{"compound": "clean Cu(111)", "system": "reaction HfCl4 → HfCl3* + Cl* at a full inhibitor layer of hexanethiol (bound by HexSH → C6H13S* + ½ H2; 6.1 per nm²), surface cell area 1.48 nm²", "method": "rev-vdW-DF2//r2SCAN+rVV10", "remark": "not checked against measurements; a product has no bond to the surface, and might desorb; includes a rearrangement of the surface; the inhibitors move aside, over an unknown barrier", "energy change of reaction from isolated reactants to adsorbed products [eV]": 0.56}
{"compound": "amorphous HfO2 with 6.7 OH per 100 Å² of surface", "system": "trichloro(cyclopentadienyl)hafnium adsorbed on a full inhibitor layer of (dimethylamino)trimethylsilane (bound by SiMe3(NMe2) + H* → SiC3H9* + C2H7N; 2.5 per nm²), surface cell area 1.19 nm²", "method": "optB88-vdW//r2SCAN+rVV10", "remark": "not checked against measurements; one patch of a glass that a learned potential made", "molecular adsorption energy (negative if bound) [eV]": -0.93}
{"compound": "substitutional Zn at the Nb site 3.3 Å below the Si-terminated NbSi2(10-12) surface", "method": "rev-vdW-DF2", "height of Zn relative to the top atomic plane of the clean surface [angstrom]": -3.40, "off-site displacement of Zn [angstrom]": 0.13, "distance from the zinc atom to its nearest silicon neighbor [angstrom]": 2.53, "Bader charge on Zn [e]": 0.19, "Δr_max (host atoms) [angstrom]": 0.21}
{"compound": "the reaction SiCl2OCH(CH2N(CH3)2)(CH3)* → SiClOCH(CH2N(CH3)2)(CH3)* + Cl* on Ni/Si-terminated NiSi(010) (axes b < a < c)", "method": "harmonic transition-state theory on optB88-vdW//rev-vdW-DF2", "remark": "the same calculation in rev-vdW-DF2 missed its lab check on barriers; the surface itself rearranges", "log10 k_fwd (s⁻¹) at 200 °C": 6.7, "log10 k_fwd (s⁻¹) at 300 °C": 7.8, "log10 k_fwd (s⁻¹) at 400 °C": 8.6, "common logarithm of the rate constant of the back reaction in s⁻¹ per site, at 300 °C and unit coverages": 5.4}
{"compound": "aqueous [WOF3(H2O)2]", "system": "distorted octahedral, doublet", "method": "ωB97M-V/SMD//B3LYP-D4 with no outer waters", "W IAO atomic charge [e]": 2.03, "IAO atomic charge averaged over the F ligands [e]": -0.59, "O(oxo) IAO charge [e]": -0.63, "mean IAO charge of the aqua ligands [e]": 0.19, "intrinsic atomic orbital (IAO) charge of the most positive hydrogen [e]": 0.456, "spin population at the W center": 0.93}
{"compound": "gas-phase dissociative ionization e⁻ + GeCl3(NHtBu) → GeCl3⁺ + NHtBu + 2 e⁻", "method": "ωB97M-V//ωB97X-D3(BJ)", "remark": "not checked against measurements", "thermodynamic energy threshold E_thr at 0 K [eV]": 11.86}
{"compound": "NH2⁻ formation from AlH2(NH2) by gas-phase DEA with loss of neutral AlH2", "method": "PBE0-D3(BJ)//ωB97X-D3(BJ)", "remark": "not checked against measurements", "thermodynamic energy threshold E_thr at 0 K [eV]": 3.91}
{"compound": "elementary step CNH* → CN* + H* on Si-terminated MoSi2(10-11) (hexagonal phase)", "method": "optB88-vdW//rev-vdW-DF2", "remark": "the same calculation in rev-vdW-DF2 missed its lab check", "energy barrier for the surface reaction from the adsorbed initial state [eV]": 1.23}
{"compound": "single Ru adatom on clean α-MoO3(010)", "system": "no chemical reaction with the support", "method": "HSE06+D3(BJ)//r2SCAN+rVV10", "remark": "the same calculation in r2SCAN+rVV10 missed its lab check; the program warned about an electronic state", "atomic binding energy to the surface, referenced to the atom in vacuum (positive if bound) [eV]": 3.22}
{"compound": "the reaction Al(N(CH3)2)(iPr-amd)* → Al(iPr-amd)* + N(CH3)2* on Al-terminated θ-CuAl2(001)", "system": "iPr-amd: N,N'-diisopropylacetamidinate", "method": "r2SCAN+rVV10//rev-vdW-DF2", "remark": "this method puts whole depositions too far uphill", "Δ_rE for separately adsorbed species [eV]": 0.28}
{"compound": "cubic MgO (100) slab model (rock salt, Fm-3m, 8 cation layers, no substrate)", "system": "2 by 2 cell, each surface having taken up 4 H2O for every 35 Å²", "method": "PBEsol on r2SCAN+rVV10 geometries", "remark": "not checked against measurements", "energy relative to the bulk rock salt (Fm-3m) phase and free H2O at 0 K [meV per cation]": -74.5}
{"compound": "Si–Ge bond cleavage in SiH(SiH3)2-GeH3 (a cluster model of SiGe) by HF in aqueous solution", "system": "extra explicit waters: 3, etchant: 1 M, mechanism: associative", "method": "ωB97M-V/SMD//B3LYP-D4", "remark": "this method missed its lab check; no saddle was found, so a constrained structure stands in for it", "E_el(TS2, Si–Ge cleavage) − E_el(separated reactants) [kJ/mol]": 68.7}
{"compound": "bare α-Al2O3(0001)", "system": "reaction Al* + TaCl5(g) → [1 Ta in Al's place, with 2 Cl adsorbed]* + AlCl3(g) at a top Al atom (originally bonded to 3 O), 1.37 nm² cell", "method": "ωB97M-V//r2SCAN+rVV10", "remark": "not checked against measurements", "reaction energy of the conversion [eV]": -2.29}
{"compound": "wurtzite gallium nitride", "system": "technetium incorporated on the gallium sublattice, net spin moment: 1 μB for charge +1, 0 μB for charge 0", "method": "HISS", "remark": "this method missed its lab check", "(1+/0) charge transition level above the VBM [eV]": 2.59, "(1+/0) charge transition level below the CBM [eV]": 1.47}
{"compound": "H2O* + I* → HI* + OH* step on the (111) surface of Ni", "method": "rev-vdW-DF2", "transition-state O–H bond length for the bond being broken [angstrom]": 2.01, "H···I distance in the TS geometry (bond making) [angstrom]": 1.69, "modulus of the imaginary harmonic frequency of the transition structure on a rigid slab [1/cm]": 167, "Bader charge on the adsorbate in the transition state (net) [e]": -0.36, "zero-point energy correction to the forward activation energy [eV]": -0.15}
{"compound": "TiReSi", "space_group": "P-62m", "method": "r²SCAN", "lattice parameter along the a axis [angstrom]": 6.776, "lattice parameter c [angstrom]": 3.229, "lab value": "a = 6.787, c = 3.223 Å"}
{"compound": "Mo(110), with half a layer of O in threefold hollows (2×1)", "system": "intact adsorbed PhSH, coverage 0.89 per nm²", "method": "r2SCAN on r2SCAN+rVV10 geometries", "post-adsorption work function φ [eV]": 4.23}
{"compound": "reaction Co(Me-amd)2* → Co(CH3NC(CH3)NCH2)(Me-amd)* + H* on Al/Co-terminated CoAl(110)", "system": "Me-amd: N,N'-dimethylacetamidinate", "method": "harmonic transition-state theory on r2SCAN+rVV10//rev-vdW-DF2", "remark": "the same calculation in rev-vdW-DF2 missed its lab check on barriers; the energy of spin polarization is rev-vdW-DF2's; may be bound too weakly, as this method favours another spin; the slab's lower magnetic state isn't used", "common logarithm of the rate constant of the back reaction in s⁻¹ per site, at 300 °C and unit coverages": 3.3}
{"compound": "gas-phase dissociative electron attachment e⁻ + GaCl(OiPr) → GaCl + OiPr⁻", "method": "CCSD(T)//ωB97X-D3(BJ)", "remark": "not checked against measurements", "thermodynamic energy threshold E_thr at 0 K [eV]": -0.21}
{"compound": "Pca21-phase Hf0.5Zr0.5O2 doped with 12.5% Al and 6.25% Ce (cation-site basis) and containing 3.12% compensating O vacancies (O-site basis)", "system": "fully relaxed, single Hf13Zr13Al4Ce2O62 SQS", "method": "HSE06 on r2SCAN+rVV10 geometries", "remark": "not checked against measurements", "calculated E_g (counting any defect levels) [eV]": 3.40}
{"compound": "C2H2 on α-cristobalite SiO2(101) with 4.9 single silanols per nm²", "system": "coverage 0.61 per nm², reacted: C2H3O (with OH from the surface, on Si)", "method": "ωB97M-V//r2SCAN+rVV10", "remark": "the same calculation in r2SCAN+rVV10 missed its lab check; other products may be lower", "reactive adsorption energy from the gas (negative if exothermic) [eV]": -0.58}
{"compound": "polar orthorhombic ZrO2 with both Si substitution (3.12% of cation sites) and uncompensated O-site vacancies (3.12% of O sites)", "system": "fully relaxed, single Zr31SiO62 SQS", "method": "HSE", "remark": "not checked against measurements", "Hill average of the bulk modulus, K_H [GPa]": 194, "shear modulus G (VRH) [GPa]": 96}
{"compound": "*Mo(NH2)Br → *Mo(HBr)(NH) on β-Mo2N(001) (Mo/N termination)", "method": "harmonic transition-state theory on r2SCAN+rVV10//rev-vdW-DF2", "remark": "the same calculation in rev-vdW-DF2 missed its lab check on barriers; only an estimate, as no saddle converged", "common logarithm of the rate constant of the back reaction in s⁻¹ at 300 °C": 12.3}
{"compound": "gas-phase dissociation Ga(O2CH)3⁺ (rearranged) → Ga(O2CH)2⁺ + O2CH", "method": "ωB97M-V//ωB97X-D3(BJ)", "remark": "not checked against measurements", "reaction energy for dissociation at 0 K [eV]": 1.46}
{"compound": "lone gallium atom on a free-standing one-layer 1H-MoSe2 membrane with one vacant Se column (two Se atoms missing)", "method": "HSE06+rVV10 on r2SCAN+rVV10 geometries", "remark": "the same calculation in r2SCAN+rVV10 missed its lab check", "E_ads at the most favorable site, referenced to the isolated atom, positive for binding [eV]": 2.64, "relative energy of the permeation transition state (reference: isolated atom) [eV]": -0.86, "lowest-energy-site energy with respect to an adatom on the pristine monolayer [eV]": -1.29, "energy relative to an adatom on the pristine sheet at the transition state for passing through [eV]": 0.49}
{"compound": "Yb-doped zinc-blende GaN (8.33% of cations replaced)", "system": "fully relaxed, single Ga44Yb4N48 SQS", "method": "r2SCAN+rVV10", "remark": "not checked against measurements", "unit-cell edge length a [angstrom]": 4.543}
{"compound": "formation of SiHCl2 and OH from SiH2Cl2 and a free O atom via gas-phase abstraction", "method": "PBE0-D3(BJ)//ωB97X-D3(BJ)", "remark": "the same calculation in ωB97M-V missed its lab check on activation energies", "Δ‡H at 298 K (triplet PES, referenced to separated reactants) [kJ/mol]": -13.9}
{"compound": "SrTiO3-based perovskite alloy with 1 La on the Sr sublattice and 1 Al on the Ti sublattice per 4 formula units", "system": "(110) film, biaxial strain ε = 0%, minimum-energy configuration among those sampled, P1", "method": "r2SCAN+rVV10", "remark": "not checked against measurements; for one orientation of the dopants; its symmetry isn't settled", "strain energy relative to the unstrained cell [meV per formula unit]": 2.1, "½(σ_11 + σ_22) in the film plane (positive when tensile) [GPa]": -0.8}
{"compound": "P42/nmc HfO2 containing 6.25 cation% Sn and non-compensating O vacancies on 3.12% of the O sublattice", "system": "fully relaxed, single Hf30Sn2O62 SQS", "method": "r2SCAN+rVV10", "remark": "the tetragonal cell is distorted, and is tetragonal only on average; the cell is held, and may deform if free", "effective polar optical phonon frequency [1/cm]": 204}
{"compound": "gas-phase dissociative electron attachment e⁻ + SnH3(SMe) → SnH2(SMe)⁻ + H", "method": "B2GP-PLYP-D3(BJ)//ωB97X-D3(BJ)", "remark": "not checked against measurements", "thermodynamic energy threshold E_thr at 0 K [eV]": 0.78}
{"compound": "W2 cluster on freestanding monolayer MoS2 with one in 16 top S atoms missing", "system": "no chemical reaction with the support", "method": "HSE06+D3(BJ)//r2SCAN+rVV10", "remark": "the same calculation in r2SCAN+rVV10 missed its lab check; only one of the forms has an atom in the vacancy; rests on an intact structure that is metastable against reacting with the surface; the program warned about an electronic state; the flat form isn't level", "energy of the heaped or upright form less the flat-lying form [eV]": 3.79}
{"compound": "lone ruthenium atom on a free-standing one-layer 1H-WS2 membrane with one vacant S column (two S atoms missing)", "method": "r2SCAN+rVV10", "remark": "this method missed its lab check", "E_ads at the most favorable site, referenced to the isolated atom, positive for binding [eV]": 4.66, "formation energy at the most stable site, referenced to bulk Ru [eV]": 2.01, "lowest-energy-site energy with respect to an adatom on the pristine monolayer [eV]": -2.13}